Computed values

Crystal, Symmetry, System, Theory, Remark, Result, measured
FeCo4Pd, P6/mmm, -, DFT-r2SCAN, -, electronic density of states near the Fermi level (within about 0.2 eV) 0.766 states/eV per atom; spin polarization ratio near the Fermi energy -64.47 %; highest spin magnetic moment among all atomic sites 3.101 μB; μ_orb of the most magnetic element 0.060 μB, -
AlB2-type ZrB2, P6/mmm, -2% uniaxial strain along [1-100], SOGGA, -, V/N 9.9 Å3/atom, unstrained ZrB2 (P6/mmm): volume = 10.18 Å³/atom (diffraction)
CuZnAlSe3, Cm, -, DFT-HSE06, -, "calculated direct gap E_g,dir 1.772 eV", -
MnZnGa4O8, F-43m, -2% (111) biaxial strain, MACE-MPA-0 (machine-learned potential), -, strain energy E_s 8.777 meV per atom; average in-plane stress (tensile positive) -6.496 GPa, -
NaInGa4Se8, P-42m, -, DFT-HSE06, doubtful: it includes the strain energy of another functional's geometry, formation energy from the elements -0.76 eV atom⁻¹, -
Sc6Ru4FeCo, P4/mmm, -, AM05, -, total magnetic moment per atom 0.12 μ_B/atom, -
GeSe2, I-42d, at 4 GPa, DFT-r2SCAN, -, CBM effective mass 0.41 mₑ, -
TiMnAs, P-62m, -, DFT-PBEsol, -, formation energy from the elements -0.74 eV atom⁻¹, -
MgSnP2O8, C2/m, "+1% biaxial strain in the (010) plane, other dimensions held", DFT-PBEsol, -, calculated band-gap energy 2.86 eV, -
BiGaCl6, R-3, -, DFT-PBEsol, -, lowest zone-center optical phonon frequency (negative if imaginary) 64.92 1/cm, -
V2O5 (vanadium pentoxide), Pnma, -, AM05, -, calculated band-gap energy 1.95 eV, V2O5 (orthorhombic layered (Pmmn)): optical gap = 2.38 eV (optical reflectance)
Ca2HfNb3Ir4, C222, pressure: 6 GPa, DFT-PBEsol, -, calculated band-gap energy 0.00 eV, -
GeH2Br2, C2/c, -, r2SCANh, -, "calculated direct gap E_g,dir 5.391 eV", -
Cs3K2AuBi2, R-3m, +3.6% shear strain between [0001] and [11-20], PET-OMat-S (machine-learned potential), -, strain energy E_s 0.659 meV per atom; σ_shear 0.150 GPa, -
antiperovskite La3InN, Pm-3m, +4.5% (001) biaxial strain, DFT-PBEsol, without LO-TO splitting, top zone-centre optical mode 347 1/cm, -
Ta2Ni2Zn3, C2/m, -, MACE-MPA-0 (machine-learned potential), -, lowest zone-center optical phonon frequency (negative if imaginary) 81.46 1/cm, -